Computed values

* HfTiNb₄ (C2/m, #12), 2/2 superlattice: r²SCAN+SOC (remark: doubtful: it includes the strain energy of another functional's geometry) formation energy 0.06 eV per atom
* post-perovskite calcium stannate: SevenNet-0+D3(BJ) (machine-learned potential) volume 12.3 Å³ per atom [measured: CaSnO3 (Pm-3m): volume = 10.97 Å³/atom (diffraction)]
* LaPdGa₂Ge (Imm2, #44): DFT (PBEsol) formation energy -0.75 eV per atom
* SrCaF₄ (P4/mmm, #123), 3/3 superlattice: HSE06 hybrid DFT calculated band gap 9.00 eV